At the EV93 level, TlAlW2O8 (P-3m1, no. 164) shows a theoretical VBM–CBM gap of 4.96 eV.

At the MVS level, IrCr2PO8 (Cmmm, no. 65) (remark: doubtful) shows a theoretical VBM–CBM gap of 0.00 eV.

According to DFT-HSE06, ScInS2 (R3m, no. 160) (under an applied pressure of 2 GPa) has a theoretical VBM–CBM gap of 0.72 eV.

At the DFT-HSE06 level, Sc3O4Br (P4/mmm, no. 123) shows a theoretical VBM–CBM gap of 3.15 eV.

According to LAK, MgHgGe2P4 (I-4, no. 82) (under uniaxial strain of -1.2% in the [001] direction) has a theoretical VBM–CBM gap of 1.72 eV.

At the HSE06+D3(BJ) level, V2Te9 (C2/c, no. 15) shows a theoretical VBM–CBM gap of 0.69 eV.

According to GW (G₀W₀@HSE06), Ge2H6O2S (Cmcm, no. 63) (ε = -2.25% along [010], all other strain components zero) has a theoretical VBM–CBM gap of 5.61 eV.

According to DFT-PBEsol, CsDyS2 (R-3m, no. 166) (constrained to the CsLuS2 lattice) has a theoretical VBM–CBM gap of 0.00 eV.

According to PBEsol+DMFT, Mn3AuN (P-4m2, no. 115) (ε_biax = -1.5% in the (110) plane) has a theoretical VBM–CBM gap of 0.00 eV.

At the DFT-HSE06 level, Mn2Pb3Se3Te2 (R-3m, no. 166) shows a theoretical VBM–CBM gap of 0.46 eV.

According to r2SCAN+rVV10, HfTa2TiO8 (P2/m, no. 10) (under an applied pressure of 7.5 GPa) has a theoretical VBM–CBM gap of 0.00 eV.

At the rSCAN level, ScSi2 (Cmcm, no. 63) shows a theoretical VBM–CBM gap of 0.00 eV.

According to DFT-HSE06, antiperovskite Sr3SnO (Pm-3m, no. 221) has a theoretical VBM–CBM gap of 0.22 eV.

At the DFT-r2SCAN level, Ta2TiSi3C6 (P3m1, no. 156) (ε_biax = +3% in the (11-20) plane) shows a theoretical VBM–CBM gap of 0.00 eV.

When unstrained Cu2ZnGeSe4 (I-4) is measured, the band gap is 1.38 eV (powder, diffuse reflectance). According to vdW-DF2, Cu2ZnGeSe4 (Pmn2_1, no. 31) (ε_biax = +1.6% in the (100) plane) (remark: doubtful: the gap is so narrow that the bands may be crossed or inverted) has a theoretical VBM–CBM gap of 0.07 eV.

As measured, unstrained Pb2Ti4O9F2 (C2/m) has a band gap of 3.0 eV (powder, UV-visible diffuse reflectance). According to optB88-vdW, Pb2Ti4O9F2 (C2/m, no. 12) (+2% biaxial (010) strain at constant perpendicular cell length) has a theoretical VBM–CBM gap of 2.31 eV.

According to DFT-HSE06, Nb6Au7 (R-3m, no. 166) (constrained to the Nb6Ni7 lattice) has a theoretical VBM–CBM gap of 0.00 eV.

At the PBEsol+D3 level, MgHg2Zn3Te6 (Pmm2, no. 25) (under an applied pressure of 3 GPa) shows a theoretical VBM–CBM gap of 0.92 eV.

In the lab, CuAlBr4 (P-42c) shows an optical gap of 4.39 eV (powder, diffuse reflectance onset). According to DFT-PBEsol, CuAlBr4 (I-4) has a theoretical VBM–CBM gap of 2.38 eV.

At the HISS level, Fe6AlGe (P-6m2, no. 187) (in the ferromagnetic phase) shows a theoretical VBM–CBM gap of 0.00 eV.

According to HISS, Ag3Al5 (Cm) has a theoretical VBM–CBM gap of 0.00 eV.

At the HSE12s level, Mo7Ni (P2/m, no. 10) shows a theoretical VBM–CBM gap of 0.00 eV.

At the DFT-r2SCAN level, V3FeCo4 (I4/mmm, no. 139) (under an applied pressure of 7.5 GPa) (remark: doubtful) shows a theoretical VBM–CBM gap of 0.00 eV.

According to DFT-HSE06, Al4GaN4As (I-4m2, no. 119) has a theoretical VBM–CBM gap of 0.00 eV.

According to GW (G₀W₀@r2SCAN), chloranil (C6Cl4O2) has a theoretical VBM–CBM gap of 4.22 eV.

At the DD-RSH-CAM level, Ba2AgAuTe2F2 (P-4m2) shows a theoretical VBM–CBM gap of 2.10 eV.

At the DFT-HSE06 level, Ti2MnPt2CoAl2 (C222, no. 21) (P-4m2-ordered) shows a theoretical VBM–CBM gap of 0.00 eV.

At the optB86b-vdW+SOC level, NpRu2Si2 (I4/mmm) shows a theoretical VBM–CBM gap of 0.00 eV.

At the DFT-r2SCAN level, LiRhS2 (R-3m, no. 166) shows a theoretical VBM–CBM gap of 1.11 eV.

In experiments on C4H10N2O4 (P212121) at ambient pressure, the optical gap is 5.1 eV (single crystal, UV-vis absorbance and diffuse reflectance edge). At the r2SCAN+D3(BJ) level, C4H10N2O4 (P2_12_12_1, no. 19) (under an applied pressure of 2 GPa) shows a theoretical VBM–CBM gap of 5.28 eV.

According to DFT-HSE06, Fe4CoNi2 (Fmm2) (+3% biaxial strain in the (001) plane, other dimensions held) has a theoretical VBM–CBM gap of 0.00 eV.

At the GW (G₀W₀@r2SCAN) level, Na2Bi2O2SSe (P4mm, no. 99) shows a theoretical VBM–CBM gap of 1.97 eV.